3R-CuAlO2, +1.6% biaxial strain in the (0001) plane | DFT-r2SCAN | average volume per atom 10 Å³/atom; vs observed: unstrained CuAlO2 (R-3m): volume 10.04 Å³/atom (diffraction)
ordered Ba0.5Ca0.5TiO3 (space group P4mm), +2% biaxial strain in the (001) plane | DFT-PBE | average volume per atom 13 Å³/atom
alpha-quartz BeF2 (space group P3121) | PET-MAD-S 1.6 (machine-learned potential) | formation energy -3.5 eV atom⁻¹; vs observed: formation enthalpy -1026.8 kJ/mol (quartz type, 298 K)
Ag4CuAuIn2 (space group Pmm2) | vdW-DF-C09 | average volume per atom 18 Å³/atom